GaInO3 in R3c, #161 by GGA-PBE => volume 11.5 Å³/atom; vs experiment: GaInO3 (P63/mmc): volume = 11.42 Å³/atom (diffraction)